Computed values

NaBaHgBi (space group F-43m, No. 216) (biaxially strained by +0.5% in the (111) plane) was studied in GW (G0W0 from r2SCAN), where its theoretical smallest direct gap equals 1.221 eV.

RbAgF6 (space group R-3) was studied in DFT (PBEsol) (remark: doubtful: two programs disagree under PBEsol), where its harmonic average of the effective mass of holes over crystal directions equals 4.733 m_e.

KNa2AgO2 (space group I4/mmm, No. 139) was studied in DFT (PBEsol), where its calculated density equals 3.589 g cm⁻³, its average nearest-neighbor distance equals 2.234 angstrom, its unit-cell parameter a equals 4.732 angstrom, its c lattice constant equals 9.298 angstrom and its average of the 14 shortest interatomic distances from the K site equals 3.231 angstrom.

Ta4ReTe10 (space group Cm, No. 8) (biaxially strained by -1% in the (001) plane) was studied in rVV10, where its average volume per atom equals 27 Å^3/atom.

Within GAM, MnFe4Co4Ni (space group P4mm, No. 99) (+1.5% axial strain in the [110] direction) is found to have a DOS near E_F (about ±0.2 eV) of 1.007 states/eV per atom, a spin polarization ratio near the Fermi energy of -64.31 % and a max. atomic spin moment m_s of 3.083 Bohr magnetons.

C14 TiCr2 (space group P63/mmc, No. 194) (-3% biaxial strain in (0001), no Poisson relaxation) was studied in DFT (PBEsol), where its DOS near E_F (about ±0.4 eV) equals 0.746 states/eV per atom, its E_strain equals 38.66 meV atom⁻¹ and its mean in-plane stress (negative in compression) equals -16.91 GPa.

RePt6Zn (space group P4/mmm, No. 123) was studied in DFT-LDA, where its theoretical energy gap equals 0.0 eV.

FePtAs6 (space group C2/m) was studied in HSE06 hybrid DFT, where its theoretical energy gap equals 0.3 eV.

Within rMS-RPBEl, YSb2 (space group P4/nmm, No. 129) (remark: doubtful: it includes the strain energy of another functional's geometry) is found to have a formation energy of -0.7 eV atom⁻¹.

Within DFT (PBEsol), Al4Si2SeS (space group Aem2) is found to have a formation energy of -0.3 eV atom⁻¹.

TaSi5Ge6 (space group C222, No. 21) was studied in DFT (PBEsol), where its average volume per atom equals 22 Å^3/atom.

ZrMo3 (space group Fm-3m) (on the lattice of TiMo3) was studied in r2SCAN meta-GGA, where its average nearest-neighbor distance equals 2.727 angstrom and its average of the 8 shortest interatomic distances from the Zr site equals 2.727 angstrom.

ordered Cd0.5Hg0.5GeP1.5As0.5 (space group P1, No. 1) was studied in DFT (PBEsol), where its average volume per atom equals 23 Å^3/atom.

CH4 (methane) (space group I-43m, No. 217) (at a pressure of 1 GPa) was studied in DFT-LDA (remark: without LO-TO splitting), where its highest optical phonon frequency at Γ equals 3055 cm⁻¹.

Within DFT-LDA, CsRb2ReO4 (space group I-42m, No. 121) is found to have an electron effective mass of 0.87 m_e.

Y2CoNi4Ge3 (space group P-4m2) was studied in optB88-vdW, where its DOS near E_F (about ±0.2 eV) equals 0.863 states/eV per atom, its spin polarization ratio near the Fermi energy equals -25.25 % and its max. atomic spin moment m_s equals 1.432 Bohr magnetons.

Cd6SnSiNF (space group F-43m, No. 216) was studied in HISS (remark: doubtful), where its DOS near E_F (about ±0.2 eV) equals 0.235 states/eV per atom.

In2ZnN (space group Cmcm, No. 63) was studied in vdW-DF (remark: doubtful: it includes the strain energy of another functional's geometry), where its formation energy equals 0.3 eV atom⁻¹.

Within r2SCAN meta-GGA, ordered In0.25Al0.75P0.25As0.75 (space group Pmm2, No. 25) (-1.6% axial strain in the [001] direction) is found to have an average volume per atom of 23 Å^3/atom.

Ta2W3Al2 (space group R-3m) was studied in optB88-vdW, where its theoretical energy gap equals 0.0 eV.

Ca2In (space group Cmc21) was studied in r2SCAN meta-GGA, where its relative total energy (P-62m phase taken as zero) equals 110.8 meV atom⁻¹.

SnPTe3 (space group P21/m, No. 11) (fixed SnAsTe3 cell) was studied in HSE06 hybrid DFT, where its DOS near E_F (about ±0.2 eV) equals 0.357 states/eV per atom.

Within DFT-LDA, Ga2SnTe (space group I-42d, No. 122) (remark: doubtful: it includes the strain energy of another functional's geometry) is found to have a formation energy of -0.1 eV atom⁻¹.

Within r2SCAN+D3(BJ), beta-acetonitrile (C2H3N) (at a pressure of 6 GPa) is found to have an average volume per atom of 7 Å^3/atom. Measurements on C2H3N (Cmc21) at ambient pressure find a volume of 10.74 Å³/atom (206 K, diffraction).